Bi1 Sb1 Sn1 Te4 [P2_1/m], sheet, 2 ML; HSE06@PBE; calculated min. direct gap 0.669 eV
silicon(IV) oxide, (0001) film, ~7 Å thick, outermost O replaced by S; HSE06@PBE; calculated min. direct gap 4.196 eV
Ge1 Si4 Sn1(010) surface [Cm], hydrogen-terminated film, 8.0 Å thick; PBEsol; calculated min. direct gap 1.119 eV
Sn4S7Se [Cm], sheet, 2 layers; HSE06@PBE; calculated min. direct gap 1.869 eV
yttrium orthotantalate(010) surface [P2_1/c], d_slab = 9.9 Å; HSE06@PBE; calculated min. direct gap 5.501 eV; vs measured: bulk YTaO4 (C2/c): optical gap 5.0 eV (single crystal, absorption edge from Tauc plots of polarized transmittance)
CdPb3O4 [P4mm], sheet, 2 layers; PBE+D3(BJ); calculated min. direct gap 1.630 eV
C1 S1 Si1 Zn1(11-20) surface [R3m], d_slab = 9.9 Å; HSE06; calculated min. direct gap 2.097 eV
rock-salt RbF [Fm-3m]; HSE06@PBE; calculated min. direct gap 7.963 eV; vs measured: band gap 10.3 eV (rock salt, mostly low-temperature values)
alpha-SnSe [Pnma], sheet, 2 layers; LDA; calculated min. direct gap 0.913 eV; vs measured: bulk SnSe (orthorhombic (GeS-type, Pnma)): smallest direct gap 1.07 eV (single crystal, 20 K, photoreflectance)
Li2O [Fm-3m]; HSE06@PBE; calculated min. direct gap 7.143 eV
Se1 Te1 W1 [P6_3mc], sheet, 1 monolayer; r2SCAN+D3(BJ); calculated min. direct gap 1.479 eV
1T-stannic sulfide, sheet, 2 ML; HSE06@PBE; calculated min. direct gap 2.539 eV; vs measured: bulk SnS2 (P-3m1): smallest direct gap 2.88 eV (optical measurement)